* copper(II) selenide [P4/nmm]: PBE+D3(BJ) average DOS within approximately ±0.2 eV of the Fermi level 0.685 states/eV per atom, average electron speed at the Fermi level 4.710 10⁵ m/s, relative energy E_rel (reference: P63/mmc structure) 25.30 meV per atom
* B3AlN3As [P3m1]: r²SCAN E_f -0.77 eV per atom
* SnSiGe2 [R3m], +2% biaxial strain in the (10-10) plane: GGA-PBEsol lattice constant c 20.67 Å, density ρ 4.753 g/cm³, mean nearest-neighbor separation 2.482 Å, shortest Ge–neighbor distance in the first coordination shell 2.425 Å, longest Ge bond length in the first coordination shell 2.686 Å, out-of-plane strain normal to (10-10) -1.286 %
* PtCo [Pm-3m]: SCAN average DOS within approximately ±0.2 eV of the Fermi level 0.668 states/eV per atom, spin polarization P close to the Fermi level -74.83 %, largest atomic spin magnetic moment 2.194 μ_B [measured: PtCo (P4/mmm): ordered moment 1.7 μB (for Co, on a powder)]
* Ge2SbS2I3 [Cmcm]: rev-vdW-DF2 electron effective mass m* 0.22 m0
* Mo2SSe3 [P3m1]: LDA mean atomic volume 19.1 A^3/atom
* GaZnPtSr [R3m]: GGA-PBE average DOS within approximately ±0.2 eV of the Fermi level 0.476 states/eV per atom, average electron speed at the Fermi level 5.844 10⁵ m/s
* ZnCd2S3 [P3m1]: Stillinger-Weber (force field) bulk modulus 74 GPa
* AlMo2Ti [Fm-3m]: GGA-PBE mean atomic volume 15.6 A^3/atom
* magnesium silicon nitride [P3m1]: GGA-PBE calculated minimum direct band gap 1.456 eV [measured: MgSiN2 (Pna21): smallest direct gap 6.35 eV (film, optical transmittance)]
* LaY4N5 [R-3m], +2% biaxial strain in the (0001) plane: PET-MAD-S 1.6 (machine-learned potential) elastic strain energy 12.16 meV per atom, average in-plane stress (tensile positive) 6.165 GPa
* Zn2Pb2S3Se [P3m1], same cell size and shape as Cd2Zn2S3Se: AM05+U electron effective mass m* 0.50 m0
* SnSi3Ge4 [P3m1], +1% biaxial (11-20) strain at constant perpendicular cell length: PET-OMat-S (machine-learned potential) elastic strain energy 2.241 meV per atom, average in-plane stress (tensile positive) 1.487 GPa
* antiperovskite SnSc3C: WC average DOS within approximately ±0.2 eV of the Fermi level 0.506 states/eV per atom
* NbTe2, sheet: GGA-PBE mean nearest-neighbor separation 2.808 Å, thickness excluding van der Waals radii 3.708 Å, length of lattice vector a 3.653 Å, average nearest-neighbor distance at the 6-coordinate Nb site 2.808 Å
* YSc4N5 [I4/mmm]: GGA-PBE mean atomic volume 12.2 A^3/atom
* AlGa3O6 [R3]: r²SCAN E_f -2.41 eV per atom
* AlGa4InAs6 [P3m1], uniaxial strain ε = -1% along [0001]: PET-OMat-S (machine-learned potential) mean atomic volume 24.6 A^3/atom
* TlCr3B4 [Pmmm]: GGA-PBE E_f -0.11 eV per atom
* Al2YN3 [P3m1]: PET-OMat-S (machine-learned potential) frequency of the lowest Γ-point optical mode (negative values denote imaginary frequencies) 79.19 cm^-1
* Bi4Mg4SrBa [P-3m1]: GGA-PBE calculated energy gap 0.40 eV
* Pb2SbPO6 [Pmm2]: MACE-MPA-0 (machine-learned potential) (remark: without LO-TO splitting) highest Γ-point phonon frequency 1078 cm^-1
* Sc2InGaO6 [P-3m1], -1% biaxial strain in the (0001) plane: GGA-PBEsol (remark: without LO-TO splitting) highest Γ-point phonon frequency 689 cm^-1
* Ga2In3As5 [I-4m2], -1% (100) biaxial strain: GGA-PBE elastic strain energy 1.932 meV per atom, average in-plane stress (tensile positive) -1.113 GPa